With r²SCAN, we obtain for Gd6WO12 (R-3) (600 K) a lattice thermal conductivity κL of 2.2 W/(m·K), an isotope-pure lattice thermal conductivity (LTC) of 2.2 W/(m·K), a κL at 100 nm grain size of 1.9 W/(m·K), a lattice component of thermal diffusivity of 0.81 mm²/s, a constant-volume heat capacity of 2.77 MJ/(m³ K) and a heat-capacity-weighted relative anharmonic linewidth (% of phonon frequency) of 5.7. With r²SCAN, we obtain for RbNaTiO3 (C2/c) (at 300 K) a lattice thermal conductivity κL of 4.4 W/(m·K), an isotope-pure lattice thermal conductivity (LTC) of 4.4 W/(m·K), a κL at 100 nm grain size of 3.7 W/(m·K), a lattice component of thermal diffusivity of 2.0 mm²/s, a constant-volume heat capacity of 2.24 MJ/(m³ K) and a heat-capacity-weighted relative anharmonic linewidth (% of phonon frequency) of 2.7. With r2SCAN+rVV10, we obtain for WOBr4 (I4) (at 600 K) a lattice thermal conductivity κL of 1.3 W/(m·K), an isotope-pure lattice thermal conductivity (LTC) of 1.3 W/(m·K), a κL at 100 nm grain size of 1.2 W/(m·K), a lattice component of thermal diffusivity of 0.83 mm²/s, a constant-volume heat capacity of 1.54 MJ/(m³ K) and a heat-capacity-weighted relative anharmonic linewidth (% of phonon frequency) of 5.0. Calculations on Ba2MnSe3 (Pnma) (300 K) with r2SCAN+rVV10 yield a lattice thermal conductivity κL of 1.9 W/(m·K), an isotope-pure lattice thermal conductivity (LTC) of 1.9 W/(m·K), a κL at 100 nm grain size of 1.4 W/(m·K), a lattice component of thermal diffusivity of 1.4 mm²/s, a constant-volume heat capacity of 1.34 MJ/(m³ K) and a heat-capacity-weighted relative anharmonic linewidth (% of phonon frequency) of 1.3. With r²SCAN, we obtain for Sb2O5 (antimony pentoxide) (C2/c) (300 K) a lattice thermal conductivity κL of 17 W/(m·K), an isotope-pure lattice thermal conductivity (LTC) of 17 W/(m·K), a κL at 100 nm grain size of 9.4 W/(m·K), a lattice component of thermal diffusivity of 6.5 mm²/s, a constant-volume heat capacity of 2.60 MJ/(m³ K) and a heat-capacity-weighted relative anharmonic linewidth (% of phonon frequency) of 1.1. With r²SCAN, we obtain for Lu3AlO6 (Cmc2_1) (600 K) a lattice thermal conductivity κL of 2.8 W/(m·K), an isotope-pure lattice thermal conductivity (LTC) of 2.8 W/(m·K), a κL at 100 nm grain size of 2.3 W/(m·K), a lattice component of thermal diffusivity of 0.90 mm²/s, a constant-volume heat capacity of 3.11 MJ/(m³ K) and a heat-capacity-weighted relative anharmonic linewidth (% of phonon frequency) of 4.0. Calculations on X2-yttrium orthosilicate (300 K) with r²SCAN yield a phonon thermal conductivity along the a axis of 3.7 W/(m·K), a lattice thermal conductivity along [010] of 3.9 W/(m·K) and a c-axis lattice thermal conductivity of 3.6 W/(m·K). Experimentally, it has a thermal conductivity of 4.4 W/(m K) (295 K). Calculations on Ca2NbWN5 (Cmc2_1) (600 K) with r²SCAN yield a phonon thermal conductivity along the a axis of 4.5 W/(m·K), a lattice thermal conductivity along [010] of 1.4 W/(m·K) and a c-axis lattice thermal conductivity of 1.7 W/(m·K). With r²SCAN, we obtain for Mg8B5N10I (Imma) (300 K) a phonon thermal conductivity along the a axis of 9.8 W/(m·K), a lattice thermal conductivity along [010] of 7.5 W/(m·K) and a c-axis lattice thermal conductivity of 7.9 W/(m·K). With r²SCAN, we obtain for InAl2F9 (P321) (at 300 K) a phonon thermal conductivity along the a axis of 3.3 W/(m·K), a lattice thermal conductivity along [010] of 3.3 W/(m·K) and a c-axis lattice thermal conductivity of 5.1 W/(m·K). Calculations on Cu3Mg2SbO6 (R-3c) (300 K) with r²SCAN yield a lattice thermal conductivity κL of 15 W/(m·K), an isotope-pure lattice thermal conductivity (LTC) of 15 W/(m·K), a κL at 100 nm grain size of 8.2 W/(m·K), a lattice component of thermal diffusivity of 5.7 mm²/s, a constant-volume heat capacity of 2.66 MJ/(m³ K) and a heat-capacity-weighted relative anharmonic linewidth (% of phonon frequency) of 1.1. Calculations on NaSi3BO8 (P-1) (600 K) with r²SCAN yield a phonon thermal conductivity along the a axis of 2.6 W/(m·K), a lattice thermal conductivity along [010] of 2.4 W/(m·K) and a c-axis lattice thermal conductivity of 2.3 W/(m·K).